DFT results

| compound | symmetry | system | method | remark | result | lab value |
|---|---|---|---|---|---|---|
| B2 MgLi | - | - | DFT (r2SCAN) | - | electronic DOS in a window of about ±0.2 eV centered on the Fermi energy 0.390 states/eV per atom; average Fermi velocity 9.904 10⁵ m/s | - |
| Mo3ReS8 | No. 187 | biaxial ε_∥ = +1.6%, (0001) plane | PBE+D3(BJ) | - | atomic volume 17.6 Å3/atom | - |
| In3GaP4 | Cm | - | DFT-PBEsol | - | Hill-averaged shear modulus G_H 35.89 GPa; VRH-averaged elastic modulus E 91.99 GPa; ν_H 0.282; empirical-model Hv 5.419 GPa; longitudinal wave velocity of the polycrystalline aggregate 5.036 km/s | - |
| Cd2SeTe | No. 160 | - | DFT-PBE | - | unit-cell parameter a 4.538 Å; unit-cell parameter c 22.23 Å; theoretical density 5.421 g/cm^3; average nearest-neighbor distance 2.732 Å; shortest interatomic distance involving Cd 2.681 Å | - |
| Ge7Si | Pmm2 | +1.5% biaxial strain in the (100) plane | DFT (LDA) | without LO-TO splitting | highest optical phonon frequency at Γ 387 cm^-1 | - |
| Ga2AsSb | P3m1 | - | DFT (r2SCAN) | without LO-TO splitting | highest optical phonon frequency at Γ 253 cm^-1 | - |
| Y2LuScO6 | No. 146 | ordered R3 structure with 50% unlike-atom pairs | HSEsol | - | calculated band gap E_g 6.05 eV | - |
| Si5C4Ge | R3m | - | PET-OMat-S (machine-learned potential) | - | E_f -0.02 eV atom⁻¹ | - |
| WMoO6 | P4mm | - | PW91 | - | E_f -2.10 eV atom⁻¹ | - |
| Hf2W2AlC3 | P-3m1 | +3% biaxial strain in the (0001) plane | DFT (r2SCAN) | - | atomic volume 13.7 Å3/atom | - |
| MgZnO2 | No. 166 | uniaxial [0001] strain of -2% | DFT-PBEsol | - | ε_s 15.4 | - |
| K6MgTe4 | No. 186 | - | DFT-PBE | - | theoretical density 2.804 g/cm^3; average nearest-neighbor distance 3.225 Å; unit-cell parameter a 11.10 Å; unit-cell parameter c 8.532 Å; average Mg-site bond length (4 nearest neighbors) 2.850 Å | - |
| rock-salt CaO | Fm-3m | - | DFT (r2SCAN) | - | atomic volume 13.9 Å3/atom | volume = 13.91 Å³/atom (diffraction) |
| Ta2WRu | No. 123 | - | DFT (r2SCAN) | - | lowest optical phonon frequency at Γ (imaginary shown as negative) 99.73 cm^-1 | - |
| SnPb2CGe2 | No. 156 | - | vdW-DF-C09 | - | electronic DOS in a window of about ±0.2 eV centered on the Fermi energy 0.379 states/eV per atom | - |
| Mg2Zn2S3Se | No. 156 | +2.4% (10-10) biaxial strain, out-of-plane dimension fixed | HSE06@PBE | - | calculated minimum direct energy gap 2.727 eV | - |
| Ag6AlBi | Pmm2 | - | DFT-PBE | - | electronic DOS in a window of about ±0.2 eV centered on the Fermi energy 0.289 states/eV per atom | - |
| K2CdZnSb2 | No. 187 | - | DFT-PBEsol | without LO-TO splitting | highest optical phonon frequency at Γ 174 cm^-1 | - |
| InBN2 | R3m | - | AM05 | - | conduction-band effective mass 0.17 m₀ | - |
| Pb2HfTiO6 | P4/mmm | - | TPSS | doubtful: it includes the strain energy of another functional's geometry | E_f -2.48 eV atom⁻¹ | - |
| Pt5Ni3Ge2Si6 | No. 6 | uniaxial [100] strain of -2.4% | DFT-PBE | - | first-shell Pt bond distance (max.) 2.962 Å; mean transverse normal strain 0.874 % | - |
| ZrTaNb4N6 | No. 12 | - | PET-OMat-S (machine-learned potential) | - | atomic volume 11.2 Å3/atom | - |
| SnGe | No. 186 | - | DFT-PBE | - | theoretical density 5.303 g/cm^3; average nearest-neighbor distance 2.686 Å; unit-cell parameter a 4.382 Å; unit-cell parameter c 7.206 Å; shortest interatomic distance involving Sn 2.686 Å | - |
| Cd2GeSiN4 | No. 7 | - | SevenNet-0 (machine-learned potential) | without LO-TO splitting | highest optical phonon frequency at Γ 819 cm^-1 | - |